Simulation summary

With DFT-LDA, we obtain for CaNiC2 (Amm2) a mean atomic volume of 11.8 Å³/atom. Calculations on Ca3InO (#221) (under 6 GPa) with MACE-MPA-0 (machine-learned potential) yield a mean atomic volume of 21.5 Å³/atom. With DFT (PBEsol), we obtain for YCuZnAl2 (#107) a mean atomic volume of 17.3 Å³/atom. With AM05, we obtain for Ti2Mo2C3 (#12) a mean atomic volume of 11.1 Å³/atom. Calculations on Zr2NiPb (#11) with N12 yield a mean atomic volume of 20.2 Å³/atom. In experiments on unstrained Zr3N4 (I-43d), the volume is 10.94 Å³/atom (diffraction). With DFT (r2SCAN), we obtain for c-zirconium(IV) nitride (#220) ((001) biaxial strain, ε = +1%) a mean atomic volume of 11.3 Å³/atom. When unstrained SiO2 (P3221) is measured, the volume is 12.57 Å³/atom (diffraction). Calculations on beta-cristobalite silica (#122) (-2% axial strain in the [110] direction) with DFT (PBEsol) yield a mean atomic volume of 15.0 Å³/atom. With PET-OMAD-S (machine-learned potential), we obtain for MgInAl (#74) a mean atomic volume of 22.0 Å³/atom.